## HgZnSSe (No. 17), Te_Se, 12.5% Te
DD-RSH-CAM results
computed maximum gap around the Fermi energy: 1.333 eV
computed energy of the lowest unoccupied state relative to the highest occupied state: 1.333 eV

## LaNiCuSi₂ (100) surface (No. 119), 6.1 Å film
hybrid DFT (HSE06) results
computed E_gap: 0.00 eV

## Au9Sn (C2/m)
PET-OMat-S (machine-learned potential) results
remark: without LO-TO splitting
top zone-centre optical mode: 126 cm-1

## TaCo₂P₂ (No. 164), As_P, 1 in 12
DFT (r2SCAN) results
ΔE_sub: 1.30 eV

## TiMn₂Pt (No. 123), V_Pt×, 32-atom cell
DFT (r2SCAN) results
average outward breathing displacement of the defect's nearest neighbours: 0.013 angstrom
largest host-atom relaxation distance: 0.033 angstrom

## Cs2TlMnCl6, (110) film, about 8 Å thick (on the ordered crystal's own axes), with Br for the outermost Cl
hybrid DFT (HSE06) results
largest local magnetic moment (spin contribution): 3.898 μB

## Al3As2Sb (Pmn21), (100) surface, 12.4 Å film
r2SCAN+rVV10 results
remark: doubtful: it includes the strain energy of another functional's geometry
specific surface energy: 0.84 J/m^2

## CrIr₂Rh (No. 38), Hᵢ×, 32-atom cell, from the pure elements
MACE-MPA-0 (machine-learned potential) results
defect formation enthalpy ΔHf: 0.27 eV

## NbVMo₂ (No. 225), neutral vanadium on the Nb site, 32-atom cell, from the pure elements
r2SCAN+SOC results
defect formation enthalpy ΔHf: 0.00 eV

## BaZn₂O₃ (No. 71), In_Zn, 10% In
GAM results
computed maximum gap around the Fermi energy: 1.435 eV
computed energy of the lowest unoccupied state relative to the highest occupied state: 0.000 eV

## In₂Se₂S₃ (No. 12)
DFT (LDA) results
directional harmonic mean hole mass ⟨1/mh*⟩⁻¹: 0.344 m_0

## Zr₂TiS₃Se₃ (No. 8), two-dimensional crystal, 2 layers
DFT (LDA) results
electron affinity χ: 5.67 eV

## AgIn₃ (No. 187)
AM05 results
DOS near EF (about ±0.2 eV): 0.431 states/eV per atom
average vF: 10.53 10⁵ m/s

## InFeIr₂O₇ (No. 74)
DFT-PBEsol results
remark: not the ground state
computed E_gap: 0.00 eV

## Zr₅NbC₅ (No. 12)
DFT (r2SCAN) results
mean interatomic distance between carbon and its 6 nearest neighbouring atoms: 2.321 angstrom

## Pb₄Sn₂Mg₂Te₇S (No. 1)
PET-OMAD-S (machine-learned potential) results
bulk elastic modulus: 39 GPa

## CdZn₃Se₂Te₂ (112̄0) surface (No. 160), 6.3 Å film
r2SCAN+D4 results
E_vac − E_VBM: 5.67 eV

## Ta₂Al₃, (100) thin film, about 9 Å thick, with Ru for the outermost Al
DFT-PBEsol results
mean distance to the closest neighbouring atom: 2.584 angstrom
vertical distance between the top and bottom atoms: 7.892 angstrom
substituent–host NN distance in the slab: 2.494 angstrom

## Na₂TiO₃, (001) thin film, about 8 Å thick
MGGAC results
E_vac − E_VBM: 5.48 eV

## Sr₂TeBr₂ (No. 166)
HSE06+D3 results
computed Eg (direct): 4.011 eV

## BaNiGe (P4/nmm), (101) surface, 11.3 Å film
DFT (LDA) results
DOS near EF (about ±0.2 eV): 0.762 states/eV per atom

## Ag₄Cu (100) surface (No. 129), 5.7 Å film
HSE12 results
computed E_gap: 0.00 eV

## RuPt₆Pd (No. 123), Co_Pd, 1 in 4
DFT-PBEsol results
remark: doubtful
cell spin magnetic moment: 2.735 μB

## Sc₅PtPd₂ (No. 69), Sc_Pt×, 32-atom cell
r2SCAN+D3(BJ) results
DOS near EF (about ±0.4 eV): 1.025 states/eV per atom

## MgTi₂Nb (110) surface (No. 123), 4.7 Å film
DFT-PBEsol results
work function φ: 3.99 eV

## CaMn4Al8 (Immm)
PBEsol+DMFT results
remark: not the ground state
largest screened d-shell local moment in the paramagnetic phase: 1.215 μB
largest unscreened (instantaneous) d-shell local moment: 2.276 μB

## B2 NiAl, Cr_Ni, 25% Cr
OFR2 results
remark: doubtful: the average over energy may be far from the value at the Fermi level itself, and can even change the other way
DOS near EF (about ±0.4 eV): 0.624 states/eV per atom

## Mn₅Fe₂Ni₃ (110) surface (No. 65), 9.3 Å film
DFT-PBEsol results
remark: doubtful
DOS near EF (about ±0.2 eV): 1.037 states/eV per atom
spin polarization near EF: 15.63 %
largest local magnetic moment (spin contribution): 3.670 μB

## PdSnSe2 (R-3m), (11-20) surface, 7.9 Å film
rVV10 results
DOS near EF (about ±0.2 eV): 0.609 states/eV per atom

## Sc₂BiO (No. 129)
mBEEF results
computed E_gap: 0.00 eV

## CdZnSSe (100) surface (No. 31), 6.1 Å film
DFT (r2SCAN) results
computed E_gap: 2.51 eV
measured: Cd0.5Zn0.5S0.5Se0.5 (wurtzite, P63mc): band gap = 2.45 eV (film, 300 K, optical transmission)

## CrCo5Al4 (P4/mmm)
HSEsol results
magnetic moment: 0.42 μ_B/atom